DFT results

Task: estimate the hybrid DFT (HSE06) result for scandium hafnium nitride (Sc2HfN2) (space group Immm).
Answer: compression modulus 171 GPa

Q: What does DFT (r2SCAN) give for chalcopyrite BeCN2 (space group I-42d)?
A: The theoretical min. direct gap is 4.356 eV.

Q: What does WC give for intermetallic TiVW (space group I4mm)?
A: The average DOS within approximately ±0.2 eV of the Fermi level is 1.456 states/eV per atom and the Fermi-surface average of v_F is 3.038 10⁵ m/s.

Task: estimate the DFT (r2SCAN) result for potassium lithium iridium chloride (K2LiIrCl6) (space group I4/m) (lattice fixed to that of Rb2LiIrCl6).
Answer: theoretical band gap 1.94 eV

Q: What does MS1 give for cesium rubidium gold iodide (Cs3Rb3Au4I2) (space group C2/m) (remark: doubtful)?
A: The hole effective mass m_h* harmonically averaged over directions is 1.965 mₑ.

Q: What does DFT (PBEsol) give for intermetallic Y2Rh3Cu (space group R-3m) (remark: without LO-TO splitting)?
A: The highest optical phonon frequency at Γ is 287 cm-1.

Task: estimate the SG4 result for V2TiMoSi4 (space group Pm) (remark: doubtful: it includes the strain energy of another functional's geometry).
Answer: formation enthalpy -0.58 eV/atom

Task: estimate the MS0 result for Au2Mg3 (space group R-3m).
Answer: theoretical band gap 0.00 eV

Q: What does PET-OMAD-S (machine-learned potential) give for Al2Ga2BN5 (space group R3m)?
A: The mean atomic volume is 9.9 A^3/atom.

Task: estimate the rMGGAC result for magnesium indium telluride (MgIn2Te4) (space group P-42m).
Answer: hole effective mass m_h* harmonically averaged over directions 0.469 mₑ

Q: What does hybrid DFT (HSE06) give for BaTi2P2 (space group I4/mmm)?
A: The theoretical band gap is 0.00 eV.

Task: estimate the PET-OMat-S (machine-learned potential) result for strontium zinc phosphide (SrZn2P) (space group I-4m2).
Answer: polycrystalline shear modulus in the Voigt-Reuss-Hill approximation 14.96 GPa, VRH-averaged elastic modulus E 40.79 GPa, elastic modulus C11 76.90 GPa, elastic modulus C12 46.12 GPa, elastic modulus C13 27.31 GPa and elastic modulus C33 92.66 GPa

Task: estimate the mBEEF result for gamma-Ge3N4 (space group Fd-3m).
Answer: formation enthalpy -0.03 eV/atom
In the lab, Ge3N4 (phase not stated) shows a formation enthalpy of -63 kJ/mol.

Q: What does TASK give for TiSi2-type Al2Ru ((001) in-plane biaxial strain of -3%)?
A: The theoretical band gap is 0.00 eV.
In experiments on unstrained Al2Ru (Fddd), the band gap is 0.3 eV (polycrystal, 95% dense, Arrhenius fit of resistivity above 500 K).

Task: estimate the DFT (PBEsol) result for intermetallic MgWRh2 (space group P4/mmm) ((100) in-plane biaxial strain of +4.5%).
Answer: mean atomic volume 15.6 A^3/atom

Q: What does DFT (r2SCAN) give for rubidium magnesium antimonide (RbMg4Sb3) (space group P4/mmm)?
A: The theoretical band gap is 1.16 eV.

Task: estimate the hybrid DFT (HSE06) result for CdHgZn2Se4 (space group P3m1) (+6.75% shear strain between [11-20] and [1-100]).
Answer: theoretical band gap 0.92 eV

Task: estimate the LAK result for strontium lutetium iron oxide (Sr2LuFeO6) (space group Fm-3m) (remark: not the ground state).
Answer: mean atomic volume 13.0 A^3/atom

Task: estimate the DFT (r2SCAN) result for Ca2YSbO6 (space group R3).
Answer: formation enthalpy -2.93 eV/atom

Task: estimate the SOGGA result for Au6In (space group P4/mmm) (on the lattice of Au6Ag).
Answer: average DOS within approximately ±0.2 eV of the Fermi level 0.301 states/eV per atom

Task: estimate the DFT (PBEsol) result for intermetallic TiZr4 (space group R-3m).
Answer: Drude ħω_p (rms average over x, y and z) 5.201 eV, intraband plasma frequency ω_p (E ∥ ab) 5.404 eV, free-carrier plasma energy in the c direction 4.770 eV, orientationally averaged ρλ figure of merit 6.725 10⁻¹⁶ Ω m², ρ_0λ within the basal plane 6.173 10⁻¹⁶ Ω m² and ρλ along the c-axis 8.191 10⁻¹⁶ Ω m²

Task: estimate the DFT (PBEsol) result for Hg4ZnCdSe4Te2 (space group Cm) (under 4 GPa).
Answer: lattice parameter a 7.368 Å, lattice constant b 12.77 Å, lattice parameter c 6.987 Å, volumetric mass density 7.835 g/cm³, avg. NN distance r_NN 2.534 Å and average Cd-site bond length (4 nearest neighbors) 2.588 Å

Task: estimate the DFT (r2SCAN) result for cesium sodium mercury fluoride (CsNaHgF6) (space group P312).
Answer: formation enthalpy -1.89 eV/atom

Q: What does hybrid DFT (HSE06) give for MgSn4Se5 (space group C2/m)?
A: The average Sn-site bond length (6 nearest neighbors) is 3.015 Å.